According to r²SCAN+rVV10, iodine monochloride (space group P21/c, No. 14) has a volume of 33.3 Å³ per atom. In experiments on ICl (P21/c), the volume is 35.72 Å³/atom (diffraction).